TiTaRuCo in P4mm, +3% biaxial strain in the (110) plane; DFT (PBE); lattice constant a 3.083 Å; lattice constant c 6.363 Å; density 10.69 g/cm³; mean distance to the nearest neighbour 2.621 Å; shortest distance from Ta to its first shell of neighbours 2.654 Å; longest distance from Ta to its first shell of neighbours 3.259 Å
monoclinic Ru3CoSi4 in Pm; DFT (PBE); lattice constant a 5.686 Å; lattice constant b 2.959 Å; lattice constant c 6.288 Å; density 7.447 g/cm³; mean distance to the nearest neighbour 2.398 Å; β of the conventional cell 90.03 °
2H-AlAuO2 in P6_3/mmc; DFT (PBEsol); lattice constant a 2.906 Å; density 9.465 g/cm³; mean distance to the nearest neighbour 1.976 Å; shortest distance from Al to its first shell of neighbours 1.928 Å; longest distance from Al to its first shell of neighbours 1.928 Å
hexagonal Al11Mn2La16 in P-62m; DFT (PBE); lattice constant a 9.123 Å; lattice constant c 11.22 Å
CsKCl2 in R-3m, at 6 GPa; DFT (PBEsol); lattice constant a 4.188 Å; density 3.539 g/cm³; mean distance to the nearest neighbour 2.996 Å; shortest distance from Cs to its first shell of neighbours 3.205 Å; longest distance from Cs to its first shell of neighbours 3.205 Å; change in volume -19.69 %
rhombohedral SnZrGeSi3N8 in R3m, +1.2% [0001] uniaxial strain; DFT (r2SCAN); lattice constant a 5.814 Å; lattice constant c 14.89 Å; density 5.472 g/cm³; mean distance to the nearest neighbour 1.911 Å; shortest distance from Ge to its first shell of neighbours 1.863 Å; longest distance from Ge to its first shell of neighbours 1.863 Å
tetragonal SrTiO3 in I4/mcm, -1% uniaxial strain along [001]; DFT (PBEsol); lattice constant a 5.503 Å; lattice constant c 7.731 Å; density 5.205 g/cm³; mean distance to the nearest neighbour 2.080 Å; shortest distance from O to its first shell of neighbours 1.933 Å; longest distance from O to its first shell of neighbours 1.953 Å; vs lab value: unstrained SrTiO3 (I4/mcm): a = 5.507, c = 7.796 Å (50 K); unstrained SrTiO3 (Pm-3m): density 5.13 g/cm³ (synthetic)
tetragonal SnHfSr2O6 in P4/m, P = 8 GPa; DFT (PBEsol); lattice constant a 5.592 Å; lattice constant c 4.092 Å; density 7.375 g/cm³; mean distance to the nearest neighbour 2.134 Å; shortest distance from Sr to its first shell of neighbours 2.554 Å; longest distance from Sr to its first shell of neighbours 2.796 Å
trigonal InScYN3 in P3m1; DFT (PBEsol); lattice constant a 3.319 Å; lattice constant c 7.942 Å; density 6.371 g/cm³; mean distance to the nearest neighbour 2.304 Å
trigonal AlCo3 in P-3m1, -1% [11-20] uniaxial strain; DFT (PBE); lattice constant a 2.594 Å; lattice constant c 7.951 Å; density 7.356 g/cm³; mean distance to the nearest neighbour 2.472 Å; shortest distance from Al to its first shell of neighbours 2.508 Å; longest distance from Al to its first shell of neighbours 2.594 Å
monoclinic TiHf3N4 in P2_1/m, -1.2% equibiaxial strain in (100); DFT (PBEsol); lattice constant a 6.313 Å; lattice constant b 3.102 Å; lattice constant c 8.767 Å; density 12.37 g/cm³; mean distance to the nearest neighbour 2.161 Å; shortest distance from Ti to its first shell of neighbours 2.109 Å
trigonal Mo2SSe2Te in P3m1, +1% equibiaxial strain in (0001); rev-vdW-DF2; lattice constant a 3.357 Å; lattice constant c 13.01 Å; density 6.663 g/cm³; mean distance to the nearest neighbour 2.542 Å; shortest distance from S to its first shell of neighbours 2.447 Å; longest distance from S to its first shell of neighbours 2.447 Å
tetragonal TiZrBa2O6 in P4/mmm, -3% [110] uniaxial strain; DFT (PBEsol); lattice constant a 5.686 Å; lattice constant c 4.131 Å; density 6.343 g/cm³; mean distance to the nearest neighbour 2.154 Å; shortest distance from Ti to its first shell of neighbours 1.902 Å; longest distance from Ti to its first shell of neighbours 2.066 Å
AgCuZn2 in P4/mmm; DFT (PBE); lattice constant a 3.015 Å; lattice constant c 6.427 Å; density 8.588 g/cm³; mean distance to the nearest neighbour 2.621 Å; shortest distance from Zn to its first shell of neighbours 2.569 Å; longest distance from Zn to its first shell of neighbours 3.015 Å
cadmium chromium selenide spinel, +2% [111] uniaxial strain; DFT (PBE); lattice constant a 10.90 Å; density 5.464 g/cm³; mean distance to the nearest neighbour 2.575 Å; shortest distance from Se to its first shell of neighbours 2.556 Å; longest distance from Se to its first shell of neighbours 2.668 Å; mean transverse strain -0.560 %; vs lab value: unstrained CdCr2Se4 (spinel, Fd-3m): a = 10.755 Å, density 5.675 g/cm³ (298 K)
Be9Hf6Ni8Ga6 in Fm-3m; DFT (PBE); lattice constant a 11.35 Å
orthorhombic NiPr3Ge2 in Pnma; DFT (PBE); lattice constant a 11.89 Å; lattice constant b 4.309 Å; lattice constant c 11.80 Å
Hf4CN3 in Cmmm, +0.75% uniaxial strain along [010]; DFT (PBEsol); lattice constant a 6.392 Å; lattice constant b 9.106 Å; lattice constant c 3.191 Å; density 13.73 g/cm³; mean distance to the nearest neighbour 2.254 Å; shortest distance from N to its first shell of neighbours 2.258 Å
6H-zinc sulphide in P6_3mc; DFT (PBE); lattice constant a 3.845 Å; lattice constant c 18.86 Å; density 4.019 g/cm³; mean distance to the nearest neighbour 2.355 Å; shortest distance from Zn to its first shell of neighbours 2.355 Å; longest distance from Zn to its first shell of neighbours 2.360 Å; vs lab value: a = 3.82, c = 18.71 Å (6H), density 4.099 g/cm³ (6H)
Sn2GeSiO8 in Cmm2; DFT (PBEsol); lattice constant a 6.407 Å; lattice constant b 6.422 Å; lattice constant c 6.027 Å; density 6.241 g/cm³; mean distance to the nearest neighbour 1.874 Å; shortest distance from Si to its first shell of neighbours 1.803 Å
orthorhombic TeGeO4 in Cmmm; DFT (PBEsol); lattice constant a 6.761 Å; lattice constant b 6.812 Å; lattice constant c 3.105 Å; density 6.136 g/cm³; mean distance to the nearest neighbour 1.959 Å
monoclinic Au6AgRbS4 in Cm, -2% [010] uniaxial strain; DFT (PBE); lattice constant a 17.32 Å; lattice constant c 8.692 Å; density 7.532 g/cm³; shortest distance from Ag to its first shell of neighbours 2.487 Å; longest distance from Ag to its first shell of neighbours 2.861 Å; mean transverse strain 0.475 %
rhombohedral CoMnS2 in R-3m, -2% [0001] uniaxial strain; DFT (PBEsol); lattice constant a 3.442 Å; lattice constant c 15.66 Å; density 5.521 g/cm³; mean distance to the nearest neighbour 2.345 Å; shortest distance from S to its first shell of neighbours 2.310 Å; longest distance from S to its first shell of neighbours 2.449 Å
ZrPt2NiGe4 in Pm, +2% uniaxial strain along [010]; DFT (PBEsol); lattice constant a 5.732 Å; lattice constant b 3.839 Å; lattice constant c 6.021 Å; density 10.41 g/cm³; mean distance to the nearest neighbour 2.480 Å; shortest distance from Pt to its first shell of neighbours 2.514 Å